{"compound": "Al₅IrNiRu₃", "space_group": "No. 99", "method": "r²SCAN+rVV10", "volume per atom [Å³/atom]": 13}
{"compound": "C2H8ClN5O", "space_group": "P-1", "system": "at 2 GPa", "method": "r²SCAN+D3(BJ)", "theoretical E_gap [eV]": 4.6}
{"compound": "Cu₄Ge₂SSeTe₄", "space_group": "No. 8", "method": "DFT-LDA", "remark": "doubtful: it includes the strain energy of another functional's geometry", "E_form [eV/atom]": -0.1}
{"compound": "Sb₂Sr₂Zn", "space_group": "No. 36", "method": "r2SCAN meta-GGA", "theoretical E_gap [eV]": 0.7}
{"compound": "Al₃CuLiNiY₃", "space_group": "No. 190", "system": "(0001)-plane biaxial strain: +2.4%, cell clamped out of plane", "method": "r2SCAN meta-GGA", "theoretical E_gap [eV]": 0.0}
{"compound": "Al₄In₃P₄Sb₃", "space_group": "No. 160", "method": "r2SCAN meta-GGA", "theoretical E_gap [eV]": 0.0}
{"compound": "C₁₀H₁₀O₄S₂", "space_group": "No. 2", "method": "r²SCAN+D3(BJ)", "directional harmonic mean hole mass ⟨1/mh*⟩⁻¹ [m0]": 1.523}
{"compound": "MgSbSr", "space_group": "No. 139", "method": "MACE-MPA-0 (machine-learned potential)", "elastic modulus C44 [GPa]": 19.03, "VRH Poisson's ratio": 0.262, "longitudinal acoustic velocity (polycrystalline average) [km s⁻¹]": 4.025, "polycrystalline shear wave velocity [km s⁻¹]": 2.287, "θD from elastic constants [K]": 242.5}
{"compound": "ordered In₀.₈Ga₀.₂Sb", "space_group": "No. 166", "method": "MACE-MPA-0 (machine-learned potential)", "remark": "without LO-TO splitting", "ω_max(Γ) [cm⁻¹]": 104}
{"compound": "AsBaFHg", "space_group": "No. 129", "system": "at 3 GPa", "method": "HSE06 hybrid DFT", "theoretical minimum direct energy gap [eV]": 0.268}
{"compound": "CuMnO2", "space_group": "P-1", "experiment": "ordered moment = 3.03 μB (triclinic low-temperature crednerite (C-1 setting), for Mn, 4 K, neutron powder diffraction)", "method": "MS0", "highest spin magnetic moment among all atomic sites [μB]": 3.660}
{"compound": "CaCoF₅", "space_group": "No. 71", "method": "SevenNet-0 (machine-learned potential)", "isotropic shear modulus μ (Hill approximation) [GPa]": 24.78, "E_Hill [GPa]": 63.43, "maximum zone-centre phonon frequency ω_max of the modelled cell [cm⁻¹]": 441.5, "VRH Poisson's ratio": 0.280, "longitudinal acoustic velocity (polycrystalline average) [km s⁻¹]": 5.089, "polycrystalline shear wave velocity [km s⁻¹]": 2.813}
{"compound": "Se₇TeV₂Zr₂", "space_group": "No. 6", "method": "vdW-DF", "remark": "doubtful: it includes the strain energy of another functional's geometry", "E_form [eV/atom]": -1.0}
{"compound": "C₄H₆N₂Se₄", "space_group": "No. 2", "system": "at 1 GPa", "method": "r²SCAN+D3(BJ)-ATM", "directional harmonic mean hole mass ⟨1/mh*⟩⁻¹ [m0]": 1.467}
{"compound": "spinel CuRh2S4", "space_group": "Fd-3m", "experiment": "volume = 16.76 Å³/atom (diffraction)", "method": "PET-OMat-S (machine-learned potential)", "volume per atom [Å³/atom]": 17}
{"compound": "CGeSi₆", "space_group": "No. 35", "method": "PET-MAD-S 1.6 (machine-learned potential)", "volume per atom [Å³/atom]": 19}
{"compound": "Li2AgSb", "space_group": "Amm2", "method": "DFT (PBEsol)", "E_form [eV/atom]": -0.2}
{"compound": "Co₄Ti₃V", "space_group": "No. 123", "method": "MACE-MPA-0 (machine-learned potential)", "elastic modulus C44 [GPa]": 58.70, "VRH Poisson's ratio": 0.410}
{"compound": "Co6PdNi", "space_group": "Pmm2", "method": "DFT (PBEsol)", "density of electronic states g(E) within roughly 0.2 eV on either side of the Fermi level [states/eV per atom]": 0.968, "DOS spin polarization near EF [%]": -69.06, "highest spin magnetic moment among all atomic sites [μB]": 1.678}
{"compound": "ScAlO3 perovskite", "space_group": "Pnma", "experiment": "volume = 9.30 Å³/atom (diffraction)", "method": "MACE-MPA-0 (machine-learned potential)", "volume per atom [Å³/atom]": 10}
{"compound": "LaCoH5", "space_group": "Immm", "system": "at 8 GPa", "method": "HSE06 hybrid DFT", "remark": "doubtful: the k-mesh, or the interpolation on it, may be too coarse", "density of electronic states g(E) within roughly 0.2 eV on either side of the Fermi level [states/eV per atom]": 0.051}
{"compound": "Al₄CoNiRu₂", "space_group": "No. 119", "method": "SCAN", "remark": "doubtful: it includes the strain energy of another functional's geometry", "total energy with respect to the P4/mmm configuration with 100% unlike-atom pairs [meV per atom]": 26.61}
{"compound": "Ga7P3As3Sb", "space_group": "Imm2", "method": "PET-OMAD-S (machine-learned potential)", "θD from elastic constants [K]": 322.9}
{"compound": "Fe3Pt", "space_group": "Pm-3n", "system": "spins up-up-down", "experiment": "Fe3Pt (ordered fcc, Pm-3m): ordered moment = 2.7 μB (for Fe)", "method": "AM05", "density of electronic states g(E) within roughly 0.2 eV on either side of the Fermi level [states/eV per atom]": 1.184, "DOS spin polarization near EF [%]": -0.11, "highest spin magnetic moment among all atomic sites [μB]": 2.661, "ΔE vs. the FM-start solution [meV per Fe atom]": 147.6}
{"compound": "ordered Ge₀.₃₇₅Sn₀.₃₇₅Si₀.₂₅", "space_group": "No. 8", "system": "+1.5% biaxial strain parallel to (001)", "method": "MACE-MPA-0 (machine-learned potential)", "E_strain [meV per atom]": 2.553, "average of the two in-plane principal stresses (tension taken as positive) [GPa]": 1.007}
{"compound": "YPt4Ag", "space_group": "F-43m", "method": "HSE06 hybrid DFT", "E_form [eV/atom]": -0.8}
{"compound": "As₄B₄Ga₃Sb₃", "space_group": "No. 160", "method": "r2SCAN meta-GGA", "ρ_calc [g/cm3]": 5.612, "mean nearest-neighbour (NN) spacing [angstrom]": 2.224, "unit-cell edge length a [angstrom]": 3.312, "cell parameter along the c axis [angstrom]": 85.73, "⟨dNN⟩ (B site, 4-fold coordination) [angstrom]": 2.089}
{"compound": "ordered ZnSe₀.₂Te₀.₈", "space_group": "No. 119", "method": "DFT (PBEsol)", "average electron effective mass [m0]": 0.09}
{"compound": "BiFS", "space_group": "No. 129", "system": "cell parameters taken from YSF", "method": "HSE06 hybrid DFT", "mean nearest-neighbour (NN) spacing [angstrom]": 2.568, "⟨dNN⟩ (Bi site, 4-fold coordination) [angstrom]": 2.487}
{"compound": "C₃Cr₂Hf₂", "space_group": "No. 160", "method": "MACE-MPA-0 (machine-learned potential)", "E_form [eV/atom]": -0.4}
{"compound": "IrPtSi2", "space_group": "Pmc21", "method": "HSE06 hybrid DFT", "E_form [eV/atom]": -0.9}
{"compound": "Cd4SnSe5", "space_group": "R-3m", "method": "WC", "remark": "doubtful", "density of electronic states g(E) within roughly 0.2 eV on either side of the Fermi level [states/eV per atom]": 0.115}